PBEsol predicts that MnFeCo in I4mm (+1% uniaxial strain along [100]) has a density of states within about 0.2 eV of the Fermi level of 1.130 states/eV per atom, a mean Fermi velocity of 2.695 10⁵ m/s, a largest spin moment on one atom of 2.384 μB, an energy relative to the unstrained cell of 0.492 meV/atom and a uniaxial stress, positive in tension of 1.428 GPa.
WC gives Pt6GaPb in P4/mmm (+1.5% biaxial strain in the (100) plane) a density of states within about 0.2 eV of the Fermi level of 0.518 states/eV per atom.
PBE gives Ti3W4 in Fmmm (-1.6% uniaxial strain along [001]) a density of states within about 0.2 eV of the Fermi level of 1.203 states/eV per atom, an energy relative to the unstrained cell of 2.596 meV/atom and a uniaxial stress, positive in tension of -3.107 GPa.
PBE predicts that NbTaMo2 in P4/mmm has a density of states within about 0.2 eV of the Fermi level of 0.575 states/eV per atom and a mean Fermi velocity of 7.498 10⁵ m/s.
optB88-vdW predicts that SnGe7 in Amm2 (+1% uniaxial strain along [100]) has a density of states within about 0.2 eV of the Fermi level of 0.059 states/eV per atom, an energy relative to the unstrained cell of 0.585 meV/atom and a uniaxial stress, positive in tension of 0.780 GPa.
r2SCAN predicts that Al2Cu in P-3m1 (-2% biaxial strain in the (0001) plane) has a density of states within about 0.2 eV of the Fermi level of 0.208 states/eV per atom, a mean Fermi velocity of 11.23 10⁵ m/s, an energy relative to the unstrained cell of 8.757 meV/atom and a mean in-plane stress, positive in tension of -4.828 GPa.
rev-vdW-DF2 gives AuInSi in I4mm (on the lattice of CuInSi) a density of states within about 0.2 eV of the Fermi level of 0.376 states/eV per atom and a mean Fermi velocity of 11.13 10⁵ m/s.
r2SCAN predicts that MnCo3 in R-3m has a density of states within about 0.2 eV of the Fermi level of 0.588 states/eV per atom, a mean Fermi velocity of 4.845 10⁵ m/s, a spin polarisation near the Fermi level of -50.44 % and a largest spin moment on one atom of 3.440 μB. Experimentally, Co0.75Mn0.25 (alloy, Fm-3m) has an ordered moment of 0.6 μB (for Co, average moment).
r2SCAN predicts that Sr2CdGeO5 in Pmm2 has a density of states within about 0.2 eV of the Fermi level of 0.134 states/eV per atom.
LDA predicts that Fe2PtNi in Pmmm (+1.6% biaxial strain in the (010) plane, other dimensions held) has a density of states within about 0.2 eV of the Fermi level of 0.730 states/eV per atom, a mean Fermi velocity of 3.528 10⁵ m/s, a spin polarisation near the Fermi level of -38.10 % and a largest spin moment on one atom of 2.620 μB.
PBE predicts that Te in C2/m (remark: doubtful: it relaxed to a cell whose proportions differ from the given one's by over 8%) has a density of states within about 0.2 eV of the Fermi level of 0.449 states/eV per atom and a mean Fermi velocity of 7.204 10⁵ m/s.
PBE gives Ti2Mo3Ni in Cm a density of states within about 0.2 eV of the Fermi level of 1.156 states/eV per atom.